Simulation summary

* B3SbAs2 (Imm2), (010) surface, 15.7 Å film: DFT (PBEsol) calculated band gap Eg 0.00 eV
* cobalt(II) orthosilicate (Fd-3m), neutral cobalt monovacancy, 28-atom cell: DFT (PBE) near-Fermi-level density of states (DOS, window half-width ≈ 0.4 eV) 0.633 states/eV per atom, spin polarization P close to the Fermi level -87.34 %, M_tot per cell 23 μ_B, largest local spin magnetic moment μ_spin 2.776 μ_B
* Hg2AsI (R3m), neutral Hg-on-I antisite, 28-atom cell: DFT (PBE) average outward displacement of the defect's nearest neighbors 0.237 Å, largest atomic shift in the host crystal 0.262 Å
* C54 titanium disilicide (Fddd): PW91 (remark: doubtful: it includes the strain energy of another functional's geometry) E_f -0.50 eV per atom; vs experimental value: formation enthalpy = -171 kJ/mol (solute-solvent drop calorimetry)
* ordered Mg0.5Zn0.5O (0 1 0) (Cm), 6.5 Å film: DFT-LDA (remark: doubtful: it includes the strain energy of another functional's geometry) surface energy per unit area 1.43 J/m²
* VWSi4 (0 1 0) (Cmmm), 3.9 Å film: PBE+rVV10L calculated band gap Eg 0.00 eV
* PdPtSTe (Pmm2): PET-MAD-S 1.6 (machine-learned potential) E_f -0.35 eV per atom
* TiW (0 1 0) (Cmmm), 4.5 Å film: MACE-MPA-0 (machine-learned potential) surface energy per unit area 2.27 J/m²
* TiCu, (11-20) film, about 8 Å thick, with Al for the outermost Ti: DFT (PBEsol) near-Fermi-level density of states (DOS, window half-width ≈ 0.2 eV) 0.942 states/eV per atom
* GaInO3 (11-20) (R3c), 10.5 Å film: r2SCAN meta-GGA VBM depth below vacuum 7.23 eV
* titanium orthosilicate (1 0 0) (Cmmm), 15.6 Å film: HSE03 calculated band gap Eg 2.20 eV
* PdTe2 (P-3m1), neutral Te-on-Pd antisite, 27-atom cell: DFT (PBE) near-Fermi-level density of states (DOS, window half-width ≈ 0.4 eV) 0.451 states/eV per atom